formula; space group; case; expt.; method; remark; result
AuAlS2; Ibam; -; -; HSE06+D3; -; bulk modulus 25 GPa
Ru2CoNi3Al6; P4mm; neutral Ni vacancy (next to 8 Al, 1 Co and 5 Ni), 48-atom cell, from the pure elements; -; r²SCAN+rVV10; -; defect formation energy 1.5 eV
NaCd4As3; R-3m; -; -; r2SCAN; -; density of states within about 0.2 eV of the Fermi level 0.023 states/eV per atom
CaCuIn; P31m; neutral missing copper atom (VCu) (next to 3 Ca and 6 In), 27-atom cell; -; optB88-vdW; -; density of states within about 0.4 eV of the Fermi level 0.574 states/eV per atom
SiTe2; -; neutral missing silicon atom (VSi) in a sheet, 24-atom cell; -; HSE12; -; electron affinity 3.5 eV
KInSbH; R3m; -; -; r²SCAN+D3(BJ); -; volume 29 Å³ per atom
Ca4Pd2Au; R-3m; neutral gold on the palladium site (AuPd), 28-atom cell; -; OFR2; -; density of states within about 0.4 eV of the Fermi level 0.531 states/eV per atom
Ni2InSn2; Pmmn; -; -; PBEsol; -; "shear modulus (Hill average) 41.46 GPa; Young's modulus (Hill average) 109.8 GPa; Poisson's ratio (Hill average) 0.325; longitudinal speed of sound in a polycrystal 4.271 km/s; transverse speed of sound in a polycrystal 2.175 km/s; elastic Debye temperature 277.9 K"
Zr3Ta2Ge3; P6_3/mcm; manganese replacing zirconium (MnZr), 1 in 12; -; r2SCAN; -; "lattice constant a 7.900 Å; lattice constant c 5.430 Å; mean distance from the doped site to its 15 nearest neighbours 3.160 Å; change in volume per atom -0.904 %"
Sr2GeO4 (110); P2_1/m; 7.9 Å film; -; BEEF-vdW; doubtful: it includes the strain energy of another functional's geometry; surface energy 0.9 J/m²
CuCNS; P63mc; Co substituting for Cu, 1 in 8; -; PBEsol; -; "net spin moment of the cell 2 μB; largest spin moment on one atom 1.430 μB"
ordered Mg0.5Cd0.5S0.75Te0.25; Cmmm; neutral missing sulfur atom (VS) (next to 2 Cd and 4 Mg), 32-atom cell; -; HSE06; -; density of states within about 0.4 eV of the Fermi level 0.100 states/eV per atom
V6CrOsRu4; Immm; -; -; r²SCAN+rVV10; -; energy of formation -0.3 eV per atom
Pt2PdCu3; P4/mmm; neutral palladium on the copper site (PdCu) (next to 4 Cu and 8 Pt), 54-atom cell, from the pure elements; -; r2SCAN; -; defect formation energy 0.4 eV
ordered Cd0.875Hg0.125S0.875Se0.125; R3m; neutral selenium on the sulfur site (SeS) (site 3 of 7), 48-atom cell, from the pure elements; -; LDA; doubtful: it includes the strain energy of another functional's geometry; defect formation energy 0.2 eV
InCdTiCl6 (11-20); P312; 13.2 Å film; -; HSE06; -; electron affinity 4.0 eV
CsCl-type TmAu (110); Pm-3m; 7.5 Å film; -; PBEsol; -; net moment 0.6 μB per atom
V15Co; Cmmm; Mn substituting for V (site 2 of 7), 3.33% Mn; -; HSE06; doubtful: it relaxed to a cell whose proportions differ from the given one's by over 8%; density of states within about 0.4 eV of the Fermi level 0.903 states/eV per atom
LiAlSe2 (010); Pna2_1; 12.4 Å film; bulk LiAlSe2 (Pna21): band gap 3.6 eV (powder, optical band gap); HSE06; -; computed smallest direct gap 3.994 eV
Y3Sc2AlN6; Cm; phosphorus replacing nitrogen (PN) (next to 2 Al and 4 Y), 4.17% P; -; r2SCAN; -; "lattice constant a 14.89 Å; lattice constant b 3.283 Å; lattice constant c 6.573 Å; mean distance from the doped site to its 6 nearest neighbours 2.614 Å; change in volume per atom 3.265 %"
NbAu2; P6/mmm; -; -; vdW-DF2; -; density of states within about 0.4 eV of the Fermi level 0.401 states/eV per atom
Ba5GaSi2; Fmmm; -; -; PBEsol; -; density of states within about 0.4 eV of the Fermi level 0.905 states/eV per atom
Nb5Si3; P63/mcm; As substituting for Nb (8-fold site), 1 in 20; -; r2SCAN; -; substitution energy 2.7 eV
NiCuSn2; Pmma; neutral Cu vacancy, 32-atom cell; -; r²SCAN+rVV10; -; density of states within about 0.4 eV of the Fermi level 0.468 states/eV per atom
Ca3N2; R-3c; Ag substituting for Ca, 1 in 18; -; r2SCAN; -; "net spin moment of the cell 1 μB; largest spin moment on one atom 0.222 μB"
K2HfTeO6; Fm-3m; niobium replacing hafnium (NbHf), 1 in 4; -; r2SCAN; -; "lattice constant a 8.028 Å; mean distance from the doped site to its 6 nearest neighbours 2.001 Å; change in volume per atom 0.748 %"
tetragonal YNbO4; -; bismuth replacing niobium (BiNb), 10% Bi; -; HSE06; -; "lattice constant a 5.197 Å; lattice constant c 11.00 Å; mean distance from the doped site to its 4 nearest neighbours 1.992 Å; change in volume per atom 0.578 %"
Ni2Se3; R-3c; (0001) surface, 5.2 Å film; -; PBEsol; -; net moment 0.2 μB per atom
AuAg12Sn3; Amm2; neutral missing silver atom (VAg) (site 6 of 7), 32-atom cell; -; HSE06; -; density of states within about 0.4 eV of the Fermi level 0.257 states/eV per atom
RuIr2Cu2Al4 (100); I-4m2; 8.1 Å film; -; HSE12s; doubtful: it includes the strain energy of another functional's geometry; surface energy -0.2 J/m²
A15 Ta3Au; Pm-3n; zirconium replacing tantalum (ZrTa), 1 in 24; -; r2SCAN; -; substitution energy -0.3 eV
InGaS3; P6_1; -; band gap 2.73 eV (imaging spectroscopic ellipsometry); SCAN+rVV10; -; "computed widest gap near the Fermi level 2.538 eV; computed gap between filled and empty levels 2.538 eV"